{"formula": "beta′-AgMg", "case": "at 2 GPa", "xc": "PBEsol", "lattice constant a [Å]": 3.253, "density [g/cm³]": 6.378, "mean distance to the nearest neighbour [Å]": 2.817, "shortest distance from Mg to its first shell of neighbours [Å]": 2.817, "longest distance from Mg to its first shell of neighbours [Å]": 2.817, "change in volume [%]": -2.500, "lab value": "AgMg (Pm-3m) at ambient pressure: density = 6.042 g/cm³ (single crystal, 298 K); AgMg (β', Pm-3m) at ambient pressure: a = 3.31 Å (powder, 295 K, slightly Ag-rich, 17.34 wt% Mg, X-ray diffraction)"}
{"formula": "SnSrO₃", "sg": "P4/mbm", "xc": "MACE-MPA-0+D3(BJ) (machine-learned potential)", "volume [Å³ per atom]": 13.5, "lab value": "SnSrO3 (Pnma): volume = 13.13 Å³/atom (diffraction)"}
{"formula": "Al₅GaPSb₄As", "sg": "Pm", "case": "under biaxial strain of +1.5% in the (100) plane", "xc": "HSE06@PBE", "computed smallest direct gap [eV]": 0.900}
{"formula": "Lu₂Si₂O₇", "sg": "Fd3̄m", "xc": "PBEsol", "hole mass (harmonic mean over directions) [m_e]": 1.317}
{"formula": "Hf₂N₂O", "sg": "I4/mmm", "xc": "SevenNet-l3i5 (machine-learned potential)", "volume [Å³ per atom]": 17.4}
{"formula": "Pd₅La", "sg": "P6/mmm", "xc": "LDA", "remark": "doubtful: it includes the strain energy of another functional's geometry", "formation energy [eV per atom]": -0.52}
{"formula": "orthorhombic CaBr₂", "xc": "r2SCAN+D4", "remark": "without LO-TO splitting", "highest zone-center phonon frequency [cm⁻¹]": 214}
{"formula": "Mg4SnGeSi2O12", "sg": "P1", "xc": "rSCAN", "computed smallest direct gap [eV]": 3.604}
{"formula": "TiS2", "case": "sheet", "xc": "PBE", "ionization potential [eV]": 5.90}
{"formula": "Bi₂GaTl", "sg": "P4/mmm", "case": "at 6 GPa", "xc": "WC", "remark": "doubtful", "density of states within about 0.2 eV of the Fermi level [states/eV per atom]": 0.403}
{"formula": "double perovskite Ba₂MgTeO₆", "xc": "PBE", "remark": "doubtful", "hole mass (harmonic mean over directions) [m_e]": 1.245}
{"formula": "WTiN₂", "sg": "R3̄m", "case": "at 6 GPa", "xc": "r²SCAN", "density of states within about 0.2 eV of the Fermi level [states/eV per atom]": 0.490, "mean Fermi velocity [10⁵ m/s]": 6.133}
{"formula": "Cd2ZnTe3", "sg": "Imm2", "xc": "optB86b-vdW", "computed smallest direct gap [eV]": 0.671}
{"formula": "Ti₂SnSr₃O₉", "sg": "Cmmm", "case": "under biaxial strain of +1.6% in the (001) plane", "xc": "PBEsol", "longest distance from Ti to its first shell of neighbours [Å]": 1.994, "strain normal to the (001) plane [%]": -0.904}
{"formula": "Ga₂In₂SSe₃", "case": "two-dimensional (2D) nanosheet", "xc": "r²SCAN", "remark": "doubtful", "electron affinity [eV]": 4.31}
{"formula": "ZrHf₃O₈", "sg": "P4̄m2", "case": "under biaxial strain of +1.2% in the (001) plane", "xc": "PBE", "mean electron effective mass [electron masses]": 0.99}
{"formula": "tetragonal TiBaO₃", "case": "[100] axis strained uniaxially by +0.5%", "xc": "optB86b-vdW", "mean electron effective mass [electron masses]": 0.63, "lab value": "unstrained TiBaO3 (P4mm): electron mass = 6.5 m_e"}
{"formula": "SnSiO₄", "sg": "Cmmm", "xc": "PBEsol", "hole mass (harmonic mean over directions) [m_e]": 1.363}
{"formula": "InB₅As₂Sb₄", "sg": "P3m1", "xc": "PBEsol", "volume [Å³ per atom]": 18.6}
{"formula": "WMoO6", "sg": "P4mm", "xc": "PBE", "remark": "doubtful: the gap is so narrow that the bands may be inverted", "mean electron effective mass [electron masses]": 0.23}
{"formula": "CoIr₂Ru₃", "sg": "P3̄m1", "case": "[0001] axis strained uniaxially by +1.5%", "xc": "r²SCAN", "net magnetic moment [μB per atom]": 0.39}
{"formula": "NiAs-type MoN", "sg": "P6₃/mmc", "case": "uniaxial [0001] strain of +2.25%, laterally clamped", "xc": "PBE", "remark": "doubtful", "energy relative to the unstrained cell [meV/atom]": 11.25}
{"formula": "CrNb₃Ti₂N₆", "sg": "P3m1", "case": "[112̄0] axis strained uniaxially by +2%", "xc": "r²SCAN", "density of states within about 0.4 eV of the Fermi level [states/eV per atom]": 0.392, "spin polarisation near the Fermi level [%]": -4.18, "largest spin moment on one atom [μB]": 2.583}
{"formula": "Ge₃Si₅C₄", "sg": "Pm", "case": "under biaxial strain of -2.4% in the (100) plane", "xc": "r²SCAN", "volume [Å³ per atom]": 13.2}
{"formula": "gamma-AlH₃", "case": "[100] axis strained uniaxially by +2%", "xc": "PBEsol", "static dielectric constant": 9.7}
{"formula": "Mo₇Ti", "sg": "C2/m", "case": "[001] axis strained uniaxially by -2%", "xc": "rev-vdW-DF2", "density of states within about 0.2 eV of the Fermi level [states/eV per atom]": 0.523}
{"formula": "V6SiAs", "sg": "Pm-3", "case": "-1.5% uniaxial strain along [001]", "xc": "PET-OMAD-S (machine-learned potential)", "volume [Å³ per atom]": 12.6}
{"formula": "GaZnYO₄", "sg": "R3m", "case": "(101̄0) biaxial strain, ε∥ = +1.6%, ε⊥ = 0", "xc": "BLYP", "computed band gap [eV]": 2.36}
{"formula": "Lu2Co12Ge7", "sg": "P-6", "xc": "PBE", "volume [Å³ per atom]": 13.3}
{"formula": "AlGaB₂N₄", "sg": "P1", "case": "58% unlike-species pairs, P1 ordering", "xc": "PBEsol", "formation energy [eV per atom]": -0.92}
{"formula": "zinc-blende CdTe", "sg": "F-43m", "case": "+1.2% uniaxial strain along [110]", "xc": "r²SCAN", "density [g/cm³]": 5.631, "mean distance to the nearest neighbour [Å]": 2.841, "shortest distance from Cd to its first shell of neighbours [Å]": 2.841, "longest distance from Cd to its first shell of neighbours [Å]": 2.846, "mean transverse strain [%]": -0.407, "lab value": "unstrained CdTe (F-43m): density = 5.9 g/cm³ (298 K)"}
{"formula": "AlIn₃O₆", "sg": "R3", "xc": "MACE-MPA-0 (machine-learned potential)", "volume [Å³ per atom]": 11.9}